First-principles data

| Crystal | Symmetry | Case | Functional | Calculated Eg (direct) [eV] | lab value |
|---|---|---|---|---|---|
| CaN2Cl2 | C2/m | +0.8% biaxial strain in the (001) plane | GW (G0W0@PBEsol) | 9.543 | - |
| In2Ga3Sb2As3 | Imm2, No. 44 | - | DFT-HSE06 | 0.277 | - |
| FrBiBr6 | R-3, No. 148 | +0.75% biaxial strain in the (11-20) plane | DFT-r2SCAN | 0.493 | - |
| Be2SnZn2Se5 | Imm2 | - | HISS | 1.431 | - |
| K5AgO2S | P4/mmm, No. 123 | - | DD-RSH-CAM | 4.696 | - |
| La3O4Cl | P4/mmm, No. 123 | - | SG4 | 3.140 | - |
| PbMg2S2Se | Cmc21 | - | DD-r2SCANH | 3.368 | - |
| h-BN | P63/mmc, No. 194 | +1.5% uniaxial strain along [1-100] | QSGW | 7.327 | BN (hexagonal layered, P63/mmc): smallest direct gap = 6.36 eV (film, 300 K, photocurrent excitation spectroscopy) |